Calculated properties

[DFT-PBEsol] TiSiN2O (space group Cc) (remark: doubtful): orientationally averaged effective hole mass (harmonic average) = 2.247 m₀
[GFN1-xTB (tight binding)] ordered CuI0.75Br0.25 (space group P-43m, no. 215): orientationally averaged effective hole mass (harmonic average) = 1.044 m₀, G_H = 16.61 GPa, aggregate Young's modulus Y (VRH) = 45.11 GPa, frequency of the highest optical mode at Γ in the computed cell = 186.0 cm^-1, energy relative to the composition-weighted average of CuI and CuBr in their F-43m forms = 4.464 meV per atom, ν_H = 0.358
[r2SCAN+D3(BJ)-ATM] Ti3F6Br4Cl2 (space group C2/m, no. 12): orientationally averaged effective hole mass (harmonic average) = 1.518 m₀
[DFT (LDA)] Al5GaN6 (space group P31m, no. 157): orientationally averaged effective hole mass (harmonic average) = 0.694 m₀
[SCAN] Sr2ZrPbO6 (space group P4/mbm, no. 127) (remark: doubtful): orientationally averaged effective hole mass (harmonic average) = 4.512 m₀
[DFT (LDA)] Sc2InAlGaN5 (space group Imm2, no. 44): orientationally averaged effective hole mass (harmonic average) = 0.473 m₀
[DFT-PBEsol] Cs2PbSnBrCl5 (space group I4mm, no. 107): orientationally averaged effective hole mass (harmonic average) = 0.155 m₀
[DFT-PBEsol] InAlO3 (space group R3c): orientationally averaged effective hole mass (harmonic average) = 2.684 m₀
[DFT-PBEsol] HfZrTi2N4O2 (space group P1, no. 1) (remark: doubtful): orientationally averaged effective hole mass (harmonic average) = 1.616 m₀
[DFT (LDA)] GeSb2Se2Te2 (space group R3m, no. 160) (remark: doubtful: the gap is so narrow that the bands may be inverted): orientationally averaged effective hole mass (harmonic average) = 0.200 m₀
[DFT-PBEsol] ordered SiSe0.5S1.5 (space group C2, no. 5): orientationally averaged effective hole mass (harmonic average) = 1.092 m₀, energy relative to the composition-weighted average of SiS2 and SiSe2 in their I-42d forms = 4.557 meV per atom
[PBE+D3(BJ)] MoSeTe (space group P-3m1), sheet, 2 layers: orientationally averaged effective hole mass (harmonic average) = 0.763 m₀
[PW91] SnGeCSiO8 (space group Imm2, no. 44) (remark: doubtful): orientationally averaged effective hole mass (harmonic average) = 2.838 m₀
[DFT (LDA)] Al2InGa5As8 (space group Cm): orientationally averaged effective hole mass (harmonic average) = 0.106 m₀, energy relative to the composition-weighted average of In3Ga5As8 and Al3Ga5As8 in their Cm forms = 1.545 meV per atom
[DFT (LDA)] Ga2Al2Sb3As (space group Pm, no. 6) (remark: doubtful: the gap is so narrow that the bands may be inverted): orientationally averaged effective hole mass (harmonic average) = 0.092 m₀
[AM05] CsRbH4P2O8 (space group Pm, no. 6) (remark: doubtful): orientationally averaged effective hole mass (harmonic average) = 4.787 m₀
[DFT-r2SCAN] Th4O4SeS3 (space group I4mm, no. 107): orientationally averaged effective hole mass (harmonic average) = 0.427 m₀, frequency of the highest optical mode at Γ in the computed cell = 509.6 cm^-1, energy relative to the composition-weighted average of ThOSe and ThOS in their P4/nmm forms = 7.917 meV per atom
[PBE+D3(BJ)] YTaBr3Cl5 (space group P1) (remark: doubtful): orientationally averaged effective hole mass (harmonic average) = 1.834 m₀
[DFT-PBE] H4MnO2BrCl (space group Cm, no. 8) (remark: doubtful): orientationally averaged effective hole mass (harmonic average) = 1.985 m₀
[rVV10] Pb5SnO6 (space group Pm, no. 6): orientationally averaged effective hole mass (harmonic average) = 1.758 m₀
[DFT-r2SCAN] Mg3STe2 (space group C2/m, no. 12): orientationally averaged effective hole mass (harmonic average) = 0.352 m₀
[DFT-r2SCAN] Ge3SnSi2N8 (space group Pm) (remark: doubtful): orientationally averaged effective hole mass (harmonic average) = 1.819 m₀
[DFT-PBEsol] ordered Ge1.5Sn1.5N4 (space group C2, no. 5): orientationally averaged effective hole mass (harmonic average) = 1.499 m₀, G_H = 57.96 GPa, aggregate Young's modulus Y (VRH) = 148.2 GPa, frequency of the highest optical mode at Γ in the computed cell = 802.2 cm^-1
[PBE+D3(BJ)] 4H-gallium(II) selenide: orientationally averaged effective hole mass (harmonic average) = 0.209 m₀; vs measured: GaSe (P63mc): hole mass = 1.33 m_e (film, 2 layers, in the basal plane, room-temperature ARPES)